First-principles data

DFT-PBEsol gives fluorite-type PtGa2 in Fm-3m (+2.25% shear strain between [110] and [001]) a bulk resistivity at room temperature of 11.2 micro-ohm cm. In the lab, unstrained PtGa2 (Fm-3m) shows a resistivity of 19.05 μΩ cm (single crystal, 293 K, four-probe).
DFT (r2SCAN) gives B1 columbium carbide (under 5 GPa) a N(E) within ~0.2 eV of E_F of 0.347 states/eV per atom, an average Fermi velocity of 8.536 10⁵ m/s, a direction-averaged Drude plasma frequency of 7.753 eV and a bulk resistivity × MFP, directional mean of 7.082 10⁻¹⁶ Ω m².
DFT-PBEsol gives Li2RhAl in F-43m (same cell size and shape as Li2AgAl) a N(E) within ~0.2 eV of E_F of 0.371 states/eV per atom and an average Fermi velocity of 7.096 10⁵ m/s.
PBEsol+D3 predicts that ordered Mg0.5Zn0.5O in P3m1 (+4.5% [0001] uniaxial strain, lateral dimensions fixed) has an electron effective mass m* of 0.24 m0.
DFT (r2SCAN) gives CrB-type niobium monoboride a N(E) within ~0.2 eV of E_F of 0.227 states/eV per atom, an average Fermi velocity of 6.102 10⁵ m/s, a direction-averaged Drude plasma frequency of 4.854 eV and a bulk resistivity × MFP, directional mean of 14.71 10⁻¹⁶ Ω m².
DFT (LDA) gives AuCu3-type ScIn3 in Pm-3m an atomic volume of 21.0 A^3/atom. When it is measured, the volume is 22.18 Å³/atom (diffraction).
DFT-PBEsol gives TaMoCN in P3m1 an atomic volume of 10.5 A^3/atom.
DFT-PBEsol predicts that magnesium monoxide (MgO) (under biaxial strain of +1% in the (110) plane) has a computed band gap of 4.45 eV. When unstrained MgO (Fm-3m) is measured, the band gap is 7.8 eV.
DFT-PBEsol gives MoGe in P-6m2 an incompressibility of 196 GPa.
DFT (r2SCAN) predicts that MgGeN2 in R3m has a computed band gap of 0.57 eV. In experiments on MgGeN2 (Pna21), the band gap is 4.28 eV (film, optical transmittance).
GW (G₀W₀@PBE) gives LiC in Immm a computed band gap of 5.42 eV.
RPBE predicts that ScYAl2N4 in R3m has an electron effective mass m* of 0.34 m0.
DFT-PBEsol predicts that RuCuTi2 in P4/mmm has a c13 of 144.4 GPa, a c33 of 215.1 GPa, a c44 of 70.58 GPa, a ν_H of 0.338, a v_L (polycrystal) of 5.915 km/s and a transverse wave speed c_T in a polycrystalline solid of 2.928 km/s.
DFT-PBE gives 3R-AgRhO2 an electron effective mass m* of 0.43 m0.
DFT-PBEsol predicts that Li2AlZn in Pmma (m/n superlattice, m = 2, n = 2) has an incompressibility of 49 GPa.
DFT-PBEsol predicts that CsCl-type RhIn has an E_form of -0.43 eV atom⁻¹.